First-principles data

At the GGA-PBEsol level, Ge3Si3N8 in P3 (+3% biaxial strain in the (11-20) plane, other dimensions held) shows a mean electron mass of 0.35 electron masses.
At the WC level, rhombohedral Sn2CGe in R3m shows an energy of formation of 0.66 eV per atom.
At the GGA-PBE level, orthorhombic Ni4PtPdMn2 in Pmm2 shows a density of states within about 0.2 eV of the Fermi level of 0.966 states/eV per atom, a spin polarisation near the Fermi level of 11.14 % and a largest spin moment on one atom of 3.412 μB.
At the GGA-PBEsol level, monoclinic NiCoFe in P2/m (uniaxial strain ε = -0.8% along [001]) shows a density of states within about 0.2 eV of the Fermi level of 0.810 states/eV per atom, a spin polarisation near the Fermi level of -61.55 % and a largest spin moment on one atom of 2.629 μB.
According to GLLB-SC, alpha-GeTe in R3m ((11-20) biaxial strain, ε = -0.5%) has a theoretical smallest direct gap of 0.744 eV.
According to SevenNet-l3i5 (machine-learned potential), tetragonal CrN in I4/mmm (uniaxially strained by +2% along [001], zero transverse strain) has an energy relative to the unstrained cell of 2.022 meV/atom and a uniaxial stress, positive in tension of 3.591 GPa.
At the PET-OMat-S (machine-learned potential) level, tetragonal AlAgCl4 in P-42c shows a shear modulus (Hill average) of 2.44 GPa, a Young's modulus (Hill average) of 6.61 GPa, an elastic constant C11 of 10.12 GPa, an elastic constant C12 of 3.84 GPa, an elastic constant C13 of 8.00 GPa and an elastic constant C33 of 13.92 GPa.
At the SevenNet-0 (machine-learned potential) level, triclinic Cd4S2TeSe in P1 shows an energy of formation of -0.58 eV per atom.
At the GGA-PBEsol level, trigonal Zn3S2Se in P3m1 (at 6 gigapascals) shows a hole mass (harmonic mean over directions) of 0.321 m_e.
At the SevenNet-l3i5 (machine-learned potential) level, cubic ZrHf3N4 in Pm-3m (remark: without LO-TO splitting) shows a top optical phonon of 523 cm⁻¹.
According to optB88-vdW, rhombohedral V3Al3N8 in R-3m has a theoretical band gap of 0.32 eV.
According to rVV10, tetragonal Ga2InP3 in I-4m2 (uniaxial strain ε = -3.6% along [100]) has a hole mass (harmonic mean over directions) of 0.178 m_e.
According to r2SCAN meta-GGA, LuBa2Cu3O6 in P4/mmm (+1.6% uniaxial strain along [001]) (remark: doubtful) has a density of states within about 0.4 eV of the Fermi level of 0.224 states/eV per atom.
At the GGA-PBEsol level, ScInN2 in R-3m shows a lowest optical phonon at the zone centre (negative if imaginary) of 133.3 cm⁻¹ and a mean electronic relative permittivity of 9.088.
According to GGA-PBE, tetragonal InSc2YN4 in I-4m2 ((001) biaxial strain, ε = -1%) (remark: without LO-TO splitting) has a top optical phonon of 493 cm⁻¹.
At the CHGNet 0.3.0 (machine-learned potential) level, ZrTiO4 in P4/nbm shows a volume of 10.9 Å³ per atom.
According to GGA-PBEsol, trigonal MoHfCN in P3m1 ((0001) biaxial strain, ε = -1%) has a strain normal to the (0001) plane of 0.331 %.
At the PET-OMat-S (machine-learned potential) level, rhombohedral ZrSi5N8 in R-3m shows a bulk modulus of 239 GPa.
At the r2SCAN meta-GGA level, monoclinic AlIn5P6 in Cm (uniaxial strain ε = -1.5% along [001]) shows a volume of 24.6 Å³ per atom.
At the GGA-PBEsol level, AgNbN2 in R-3m shows a theoretical band gap of 0.80 eV.
At the SevenNet-0 (machine-learned potential) level, W3MoO12 in P4/mmm shows a shear modulus (Hill average) of 112.2 GPa, a Young's modulus (Hill average) of 287.1 GPa, an elastic constant C11 of 564.3 GPa, an elastic constant C12 of 40.36 GPa, an elastic constant C13 of 42.74 GPa and an elastic constant C33 of 570.6 GPa.
At the revTPSS level, orthorhombic Al3TaTi2 in Pmmm ((100) biaxial strain, ε = +1%) shows a density of states within about 0.2 eV of the Fermi level of 0.632 states/eV per atom.
At the DFT-LDA level, B2 TiRu in Pm-3m (remark: doubtful) shows a mean Fermi velocity of 6.663 10⁵ m/s.
According to PET-OMat-S (machine-learned potential), orthorhombic NbSrO3 in Imma (at 5 gigapascals) has a volume of 13.2 Å³ per atom. In the lab, NbSrO3 (Pnma) at ambient pressure shows a volume of 13.07 Å³/atom (diffraction).
At the r2SCAN meta-GGA level, hexagonal Pd2Si in P-62m shows a volume of 14.2 Å³ per atom. Experiment gives it a volume of 13.94 Å³/atom (diffraction).
According to r2SCAN meta-GGA, tetrataenite (FeNi) has a bulk modulus of 193 GPa.
According to GGA-PBEsol, trigonal Si3C in P3m1 (at 1.5 gigapascals) has a volume of 14.3 Å³ per atom.
According to r2SCAN meta-GGA, rhombohedral Nb4HfC5 in R-3m (remark: doubtful) has a density of states within about 0.2 eV of the Fermi level of 0.263 states/eV per atom.
According to SevenNet-l3i5 (machine-learned potential), monoclinic AlInO3 in C2/m (remark: without LO-TO splitting) has a top optical phonon of 766 cm⁻¹.
According to SevenNet-l3i5+D3(BJ) (machine-learned potential), rhombohedral NbCuO3 in R-3c ((0001) biaxial strain, ε = -1%) has an energy relative to the unstrained cell of 2.018 meV/atom and a mean in-plane stress, positive in tension of -2.907 GPa.
At the GGA-PBE level, monoclinic Al3GaSc2N6 in C2/m (in the Sc2InAl3N6 lattice) shows a mean distance to the nearest neighbour of 2.102 Å and a mean distance from the Ga site to its 6 nearest neighbours of 2.157 Å.
At the GW (G0W0 from PBE) level, cubic ZrSrO3 (at 3 gigapascals) shows a theoretical smallest direct gap of 5.288 eV.